formula, symmetry, case, expt., functional, volume [Å³ per atom]
Li2AgBi, "F-43m, cubic", +1% uniaxial strain along [001], unstrained Li2AgBi (F-43m): volume = 19.10 Å³/atom (diffraction), r2SCAN, 20
CaAl2ZrO6, "P4/mmm, tetragonal", -, -, PBEsol, 10
Sc5InN6, "P4/mmm, tetragonal", -, -, r2SCAN, 12
ordered Al0.25Ga0.75Sb, "P3m1, trigonal", -, -, SevenNet-0 (machine-learned potential), 30
Al6N5As, "Cm, monoclinic", -, -, PBE, 12
Pd5SiSn, "R3m, rhombohedral", at 4 GPa, -, PBE, 16
ordered GaP0.25As0.75, "R3m, rhombohedral", -4.5% uniaxial strain along [0001], -, GFN1-xTB (tight binding), 23
AuCu5Sn6, P-3m1, -3% biaxial strain in the (10-10) plane, -, PBEsol, 18